At the PET-OMat-S+D3(BJ) (machine-learned potential) level, monoclinic ZnHg₃TeSe₃ [Cm] shows a V/N of 29 Å³ per atom.
At the r²SCAN+D3(BJ) level, monoclinic C₅FeO₅ [C2/c] (+2.4% biaxial strain in the (100) plane) shows a V/N of 16 Å³ per atom. In the lab, unstrained C5FeO5 (C2/c) shows a volume of 16.01 Å³/atom (diffraction).
At the r²SCAN level, trigonal Nb₄Ta₃Mo₂ [P3̄m1] (at 6 GPa) shows a V/N of 17 Å³ per atom.
According to GGA-PBEsol, tetragonal Cs₂NaMnClF₅ [I4mm] has a V/N of 19 Å³ per atom.
According to PET-OMat-S (machine-learned potential), orthorhombic Sc₄S₃ [Cmmm] (-4.5% biaxial strain in the (001) plane) has a V/N of 18 Å³ per atom.
At the PET-OMat-S (machine-learned potential) level, hexagonal NiAuPd₃Al [P6̄m2] shows a V/N of 15 Å³ per atom.
According to MACE-MPA-0 (machine-learned potential), tetragonal K₂MgCl₂I₂ [I4/mmm] has a V/N of 33 Å³ per atom.
At the GGA-PBEsol level, monoclinic EuS₂ [P2₁/c] shows a V/N of 20 Å³ per atom.